wurtzite BN; DFT (LDA); calculated E$_g$^dir 8.132 eV [measured: BN (hexagonal (h-BN), P63/mmc): smallest direct gap = 6.4 eV (film, 300 K, photocurrent spectroscopy)]
Mg2TiGeO6 [R3], -1.6% biaxial strain in the (10-10) plane; DFT-PBE; calculated E$_g$^dir 3.257 eV